crystal  space group  system  method  remark  result  experimental value
manganese distannide (MnSn2)  #140  -  MS2  -  magnetic moment 0.9 μB/atom  -
Ti3Co2Ag3  #189  at the lattice parameters of Ti3Co2Cu3  r2SCAN+rVV10  -  density of states within about 0.2 eV of the Fermi level 0.562 states/eV per atom  -
TaW3Mo4  Pmmm  -  DFT-PBEsol  -  density of states within about 0.2 eV of the Fermi level 0.530 states/eV per atom; shear modulus (Hill average) 135.1 GPa; Young's modulus (Hill average) 350.4 GPa; Poisson's ratio (Hill average) 0.297; longitudinal speed of sound in a polycrystal 5.633 km/s; transverse speed of sound in a polycrystal 3.026 km/s  -
KYTe2  #166  -  DFT-PBEsol  -  mean electronic relative permittivity 6.894; long-wavelength refractive index (mean over directions) 2.626  -
HfNbCSn  #186  -  DFT (r2SCAN)  -  volume 16 Å³/atom  -
ScCuSi  P63/mmc  +1.6% biaxial strain in the (0001) plane  DFT-PBEsol  without LO-TO splitting  highest zone-center phonon 342 cm-1  -
Cu2GeS4  I-42m  -  DFT (r2SCAN)  -  formation energy -0.3 eV/atom  -
KCsS  #194  -  DFT (r2SCAN)  -  volume 35 Å³/atom  -
ScAgS2  #156  -  HISS+SOC  without LO-TO splitting  highest zone-center phonon 369 cm-1  -
MgZrGa2  #123  -  DFT-PBEsol  -  formation energy -0.5 eV/atom  -
GeFBr  #31  -  HSE06+BSE  -  refractive index at 589 nm with excitons 2.396  -
WMoSn  #139  under 4.5 GPa pressure  hybrid DFT (HSE06)  -  lowest optical phonon at the zone centre (negative if imaginary) 66.84 cm⁻¹  -
Hf3SSe4Te  #156  uniaxially strained by -1% along [11-20]  r2SCAN+D3(BJ)  -  density of states within about 0.2 eV of the Fermi level 0.154 states/eV per atom; energy relative to the unstrained cell 0.936 meV/atom; uniaxial stress, positive in tension -1.178 GPa  -
ZrNb2Al  #123  -  MS0  -  formation energy -0.1 eV/atom  -
Y2VAsO8  I-4m2  -  LDA+U  -  elastic constant C44 55.94 GPa; Poisson's ratio (Hill average) 0.333; longitudinal speed of sound in a polycrystal 6.943 km/s; transverse speed of sound in a polycrystal 3.475 km/s; elastic Debye temperature 497.4 K  -
cubic antiperovskite Ca3GeO  -  uniaxially strained by +1.5% along [001]  DFT (r2SCAN)  -  lowest optical phonon at the zone centre (negative if imaginary) 88.05 cm⁻¹  -
Hf2GaC  #166  -  DFT (r2SCAN)  -  density of states within about 0.2 eV of the Fermi level 0.252 states/eV per atom; mean Fermi velocity 6.695 10⁵ m/s; Drude plasma energy (mean over directions) 4.600 eV; Drude plasma energy (in the basal plane) 5.255 eV; Drude plasma energy (along c) 2.870 eV; resistivity times mean free path, ρλ (mean over directions) 16.85 10⁻¹⁶ Ω m²  -
Sr2PbO4  Cmce  on the lattice of Sr2SnO4  DFT-PBEsol  -  calculated band gap 1.8 eV  unstrained Sr2PbO4 (orthorhombic Pbam): band gap 1.75 eV (powder, 300 K, UV-Vis diffuse reflectance)
ordered LaTlS0.5Se1.5  #156  -  PET-OMAD-S (machine-learned potential)  -  lowest optical phonon at the zone centre (negative if imaginary) 30.65 cm⁻¹  -
VWRhNi  Pmmm  on the lattice of VWRhPt  DFT-PBEsol  -  density of states within about 0.2 eV of the Fermi level 0.757 states/eV per atom; mean Fermi velocity 4.061 10⁵ m/s; largest spin moment on one atom 0.000 μB  -
TiMnTe4  #164  -  hybrid DFT (HSE06)  doubtful: it includes the strain energy of another functional's geometry  formation energy -0.6 eV/atom  -
VTaCO  P-6m2  -  DFT-PBEsol  -  resistivity times mean free path, ρλ (in the basal plane) 10.62 10⁻¹⁶ Ω m²; resistivity times mean free path, ρλ (along c) 8.605 10⁻¹⁶ Ω m²  -
BaIr2Ru  R3m  -  hybrid DFT (HSE06)  -  density of states within about 0.2 eV of the Fermi level 0.865 states/eV per atom; mean Fermi velocity 3.606 10⁵ m/s  -
ordered ScTe0.5Se0.5  #194  -  PET-OMat-S (machine-learned potential)  -  lowest optical phonon at the zone centre (negative if imaginary) 76.81 cm⁻¹  -
Zn7S2Se3Te2  R3m  -  HSE12s  -  calculated smallest direct gap 1.355 eV; hole mass (harmonic mean over directions) 0.324 m_e  -
Cs2ZnSi  #63  -  SevenNet-l3i5 (machine-learned potential)  -  volume 38 Å³/atom  -
AlB2-type chromium diboride  #191  under +1.5% shear between [1-100] and [11-20]  hybrid DFT (HSE06)  -  magnetic moment 0.8 μB/atom  -
InAl4PAs4  R3m  -  HISS  -  calculated smallest direct gap 2.275 eV  -
Ta2Mn  I4/mcm  -  r2SCAN+rVV10  -  volume 16 Å³/atom  -
FeSbS  #31  -  PET-OMat-S (machine-learned potential)  -  formation energy -0.3 eV/atom  -
ZrNb4VN6  #146  -  hybrid DFT (HSE06)  -  density of states within about 0.4 eV of the Fermi level 0.239 states/eV per atom  -
digallium pentatelluride (Ga2Te5)  #87  (001)-plane biaxial strain: +1.2%  hybrid DFT (HSE06)  -  calculated band gap 1.7 eV  Ga2Te5 (I4/m): smallest direct gap 1.36 eV (film, optical absorption corrected for scattering)